{"compound": "Au3Ga2", "space_group": "P-3m1", "method": "r2SCAN", "V/N [Å^3/atom]": 18.9}
{"compound": "La2AlCd", "space_group": "Cmmm", "method": "HSE06", "V/N [Å^3/atom]": 29.1}
{"compound": "FeCu3Si6N6", "space_group": "P-31m", "method": "LDA", "remark": "doubtful: it includes the strain energy of another functional's geometry", "formation energy per atom [eV atom⁻¹]": 0.58}
{"compound": "CuAl2-type iron digermanide", "system": "pressurized to 6 GPa", "method": "r2SCAN", "net spin moment [μB per atom]": 0.48}
{"compound": "InAl3PSb3", "space_group": "R3m", "method": "LDA", "remark": "without LO-TO splitting", "highest Γ-point phonon frequency [cm-1]": 364}
{"compound": "HfCu2", "space_group": "I4/mmm", "method": "SevenNet-0 (machine-learned potential)", "V/N [Å^3/atom]": 15.3}
{"compound": "TaNbCo6Al4", "space_group": "I4/mmm", "method": "optB88-vdW", "theoretical band gap Eg [eV]": 0.00}
{"compound": "Cs3Li2I5", "space_group": "Imm2", "method": "r2SCAN", "remark": "without LO-TO splitting", "highest Γ-point phonon frequency [cm-1]": 315}
{"compound": "CoNiVSi3", "space_group": "I212121", "method": "LDA", "remark": "doubtful: it includes the strain energy of another functional's geometry", "formation energy per atom [eV atom⁻¹]": -0.47}
{"compound": "KTiF5", "space_group": "Immm", "method": "r2SCAN", "remark": "doubtful", "average electron effective mass [m_e]": 4.13}
{"compound": "GdScO2", "space_group": "R-3m", "method": "SCAN+rVV10", "theoretical band gap Eg [eV]": 0.00}
{"compound": "Cd2VO4", "space_group": "C2/m", "method": "HSE12", "remark": "doubtful", "hole effective mass (harmonic mean over directions) [m_e]": 1.510}
{"compound": "beta-cristobalite silicon(IV) oxide", "space_group": "I-42d", "method": "HSE06", "V/N [Å^3/atom]": 15.5, "measured": "SiO2 (P3221): volume = 12.54 Å³/atom (diffraction)"}
{"compound": "LiAgZnGeTe4", "space_group": "I-4", "method": "MACE-MPA-0 (machine-learned potential)", "Hill shear modulus [GPa]": 10.91, "VRH-averaged elastic modulus E [GPa]": 29.25, "highest phonon frequency at q = 0 for the cell used in the calculation [cm-1]": 330.1, "ΔE_mix vs. I-42m Li2ZnGeTe4 and I-42m Ag2ZnGeTe4 [meV/atom]": -1.975, "Poisson's ratio (Voigt–Reuss–Hill average)": 0.341, "longitudinal wave velocity of the polycrystalline aggregate [km/s]": 2.972}
{"compound": "BaPb4SnS6", "space_group": "C2/m", "method": "r2SCAN", "formation energy per atom [eV atom⁻¹]": -0.93}
{"compound": "RuPtAgAl3", "space_group": "Amm2", "method": "r2SCAN", "mass per unit volume [g/cm3]": 9.077, "mean NN distance [Å]": 2.541, "cell parameter a [Å]": 4.046, "b-axis lattice constant [Å]": 4.125, "lattice constant c [Å]": 10.63, "⟨dNN⟩ (Ag site, 12-fold coordination) [Å]": 2.769}